V4C2AsSe (No. 187) by RPA@PBEsol (remark: doubtful: it includes the strain energy of another functional's geometry) -> formation energy per atom -0.6 eV per atom
ZnAs2Te (No. 160), (0001) biaxial strain, ε = +0.5% by DFT (LDA) -> electron effective mass 0.19 m₀
Fe2CoNi intermetallic (No. 123), at the lattice parameters of Fe2NiPt by DFT-PBEsol -> K0 113 GPa
Ta2Re intermetallic (No. 139) by DFT (LDA) -> cell volume per atom 16 A^3/atom
platinum nitride (PtN2) (No. 205), +1.5% strain applied along the [001] axis by DFT-HSE06 -> cell volume per atom 9 A^3/atom
cubic perovskite LaCuO3 by HSE12s -> calculated band gap 0.0 eV
cesium lithium rhodium fluoride (Cs2LiRhF6) (No. 164), +1% strain applied along the [11-20] axis by DFT-PBEsol -> cell volume per atom 17 A^3/atom
ZrMo2SiC4 (P3m1), +1% biaxial strain in the (11-20) plane by DFT-PBEsol -> mean density of states in a window of roughly ±0.2 eV centred on EF 0.336 states/eV per atom, strain energy 1.972 meV atom⁻¹, average in-plane normal stress (+ tensile, − compressive) 2.688 GPa
barium tantalum oxide (BaTa3O8) (No. 12) by DFT-r2SCAN -> formation energy per atom -3.0 eV per atom
ZrTiIr intermetallic (No. 74), (001) biaxial strain, ε = -1% by DFT-r2SCAN -> lattice parameter along the a axis 5.325 angstrom, lattice parameter b 5.459 angstrom, c-axis length 7.164 angstrom, density 10.57 g/cm³, ⟨dNN⟩ 2.735 angstrom, shortest bond length from Ir to its first coordination sphere 2.616 angstrom
Ni, uniaxial [111] strain of +1.5%, laterally clamped by BLYP -> net spin moment 0.6 μB/atom; vs experimental value: unstrained Ni (fcc, Fm-3m): saturation moment per atom 0.616 μB (ground state, T = 0)
lithium mercury thallium telluride (LiHg2TlTe4) (No. 40) by PET-OMAD-S (machine-learned potential) -> shear modulus (VRH average) 10.29 GPa, Young's modulus (Voigt–Reuss–Hill average) 27.74 GPa, maximum zone-centre vibrational frequency of the computational cell 379.7 cm^-1, total energy with respect to the I-42m-ordered phase -0.342 meV atom⁻¹, Poisson's ratio (Voigt–Reuss–Hill average) 0.347, speed of sound (longitudinal, polycrystalline) 2.527 km s⁻¹
GaAl6NAs6 (No. 8) by MACE-MPA-0 (machine-learned potential) -> cell volume per atom 21 A^3/atom
TaAu5 (P-62m) by DFT-PBEsol -> mean density of states in a window of roughly ±0.2 eV centred on EF 0.372 states/eV per atom
SrAg2Pb2 intermetallic (No. 129) by PET-MAD-S 1.6 (machine-learned potential) -> cell volume per atom 28 A^3/atom
chromium nickel germanide (CrNi6Ge) (No. 123) by PBEsol+SOC -> mean density of states in a window of roughly ±0.2 eV centred on EF 0.945 states/eV per atom, maximum site-projected spin moment 1.708 Bohr magnetons, maximum on-site orbital magnetic moment (absolute value) 0.008 Bohr magnetons
Bi2O2ClBr, 2D sheet, in-plane εxx = εyy = +1% by DFT-PBEsol (remark: without LO-TO splitting) -> maximum zone-center phonon frequency (no LO-TO splitting) 511 cm^-1
Al7PSb6 (No. 119), +1% strain applied along the [100] axis by DFT-HSE06 -> cell volume per atom 28 A^3/atom
BeCd6Se7 (R3) by DFT-PBEsol -> formation energy per atom -0.6 eV per atom
magnesium copper zinc selenide (MgCuZn2Se4) (No. 121), -2% strain applied along the [100] axis by DFT-PBEsol (remark: doubtful: the average over energy may be far from the value at the Fermi level itself, and can even change the other way) -> mean density of states in a window of roughly ±0.2 eV centred on EF 0.596 states/eV per atom
nickel silicide (NiSi) (No. 59) by DFT-r2SCAN -> longest Ni–neighbour distance in the first coordination sphere 2.648 angstrom
CuInTe2 (Pmn21), -3% biaxial strain in the (001) plane by DFT-PBEsol -> cell volume per atom 29 A^3/atom; vs experimental value: unstrained CuInTe2 (I-42d): volume 29.33 Å³/atom (diffraction)
TaPd7 intermetallic (No. 139), (110) biaxial strain, ε = +1.5% by DFT-PBEsol -> mean density of states in a window of roughly ±0.2 eV centred on EF 0.485 states/eV per atom, strain energy 7.395 meV atom⁻¹, average in-plane normal stress (+ tensile, − compressive) 5.454 GPa
alpha-B, (11-20) in-plane biaxial strain of +2.4%, no out-of-plane cell relaxation by optB88-vdW -> mh* (harmonic average over directions) 0.317 m₀; vs experimental value: unstrained B (β-rhombohedral, R-3m): hole mass 1.8 m_e
PbHgSe2 (P4/mmm) by DFT-r2SCAN -> cell volume per atom 27 A^3/atom
Ba2CuPd3Zn4 intermetallic (No. 21), +2% strain applied along the [100] axis by DFT-HSE06 -> mean density of states in a window of roughly ±0.2 eV centred on EF 0.362 states/eV per atom, strain energy 1.020 meV atom⁻¹, axial stress under uniaxial loading (tensile positive) 0.721 GPa
titanium ruthenium silicide (TiRuSi) (No. 62) by r²SCAN+SOC -> mean density of states in a window of roughly ±0.4 eV centred on EF 0.442 states/eV per atom
cubic BP by DFT-PBEsol -> cell volume per atom 12 A^3/atom; vs experimental value: volume 11.68 Å³/atom (diffraction)
scandium indium bromide (ScInBr6) (No. 225) by DFT-PBEsol -> calculated direct gap Eg,dir 0.867 eV
TaAs2 (C2/m) by DFT-PBEsol -> cell volume per atom 18 A^3/atom
bismuth nickel oxide (BiNiO3) (No. 160) by rSCAN -> calculated band gap 0.0 eV; vs experimental value: BiNiO3 (triclinic distorted perovskite, P-1): band gap 1.1 eV (powder, soft X-ray emission and absorption)
mercury titanium carbide (HgTi2C) (No. 166) by DFT-r2SCAN -> formation energy per atom -0.7 eV per atom